Sb2S6O21 (P-1): calculated and measured properties

Volume
- calculated, r2SCAN+rVV10: 13.19 Å³/atom
- calculated, HSE06+D3: 13.36 Å³/atom
- experiment: 13.51 Å³/atom (diffraction)